First-principles data

When AlCr₅GaMo (Pmm2) (-2.4% biaxial strain parallel to (001)) is calculated with PET-MAD-S 1.6 (machine-learned potential), the E_strained − E_unstrained is 20.50 meV/atom and the mean in-plane stress (negative in compression) is -11.60 GPa.
We ran SevenNet-0 (machine-learned potential) on Ir4Zn3Sn (I4/mmm) (remark: without LO-TO splitting) and found that its highest phonon wavenumber at q = 0 (without LO–TO splitting) is 213 cm^-1.
When Cu13Co2 (C2/m) is calculated with DFT-r2SCAN, the average volume per atom is 11 Å^3/atom.
When Fe₂InNb₂ (P4/mbm) is calculated with AM05 (remark: doubtful: it includes the strain energy of another functional's geometry), the E_form is 0.0 eV per atom.
When GaInMgSe₄ (R3m) is calculated with DFT-PBEsol, the single-crystal elastic constant C44 is 12.11 GPa, the Voigt-Reuss-Hill Poisson ratio ν_VRH is 0.340, the speed of sound (longitudinal, polycrystalline) is 3.657 km/s, the transverse wave speed cT in a polycrystalline solid is 1.802 km/s and the Debye characteristic temperature from elastic data is 205.3 K.
When NiV₈ (I4/mmm) is calculated with DFT-r2SCAN, the average volume per atom is 13 Å^3/atom.
In the lab, AgAlS2 (I-42d) shows a band gap of 3.19 eV (the energy of the direct band-edge exciton, at 300 K, by thermoreflectance spectroscopy, on a single crystal). When AgAlS₂ (silver thioaluminate) (P3m1) is calculated with TPSS, the calculated bandgap energy is 2.0 eV.
We ran PET-MAD-S 1.6 (machine-learned potential) on PdSi₂ (Pnnm) and found that its E_form is -0.2 eV per atom.
When C27H22N2O (P-1) (at 2 GPa) is calculated with HSE06+D3(BJ), the calculated bandgap energy is 2.5 eV.
We ran DFT-PBEsol on ordered HgSe₀.₈Te₀.₂ (R3m) (-3% biaxial strain parallel to (0001)) and found that its calculated bandgap energy is 0.0 eV.
When La4PtNi2Pd (Pmm2) is calculated with r²SCAN+rVV10, the E_form is -0.6 eV per atom.
When Ta₂Si (ditantalum silicide) (I4/mmm) is calculated with SOGGA, the single-crystal elastic constant C13 is 132.5 GPa, the single-crystal elastic constant C33 is 429.3 GPa, the single-crystal elastic constant C44 is 88.77 GPa, the Voigt-Reuss-Hill Poisson ratio ν_VRH is 0.294, the speed of sound (longitudinal, polycrystalline) is 5.103 km/s and the transverse wave speed cT in a polycrystalline solid is 2.755 km/s.
When Au₂LaO₄Sc (C2/m) is calculated with DFT-PBEsol, the E_form is -2.2 eV per atom.
When Nb₃Se₁₀V (Pm) is calculated with DFT (LDA), the electronic DOS in a window of about ±0.4 eV centered on the Fermi energy is 0.267 states/eV per atom.
As measured, CaCO3 (calcite) has a refractive index of 1.658 (at 589 nm, one index of a birefringent crystal). When post-aragonite CaCO3 (Pmmn) is calculated with HSE06+BSE, the Eb^exc of the direct-exciton ground state is 1.848 eV and the BSE refractive index at 589 nm is 1.840.
Measurements on unstrained BiNbO4 (phase not stated) find a band gap of 2.6 eV. When BiNbO4 (Cmc21) (-1.5% biaxial strain in the (001) plane) is calculated with DFT-HSE06, the calculated bandgap energy is 3.9 eV.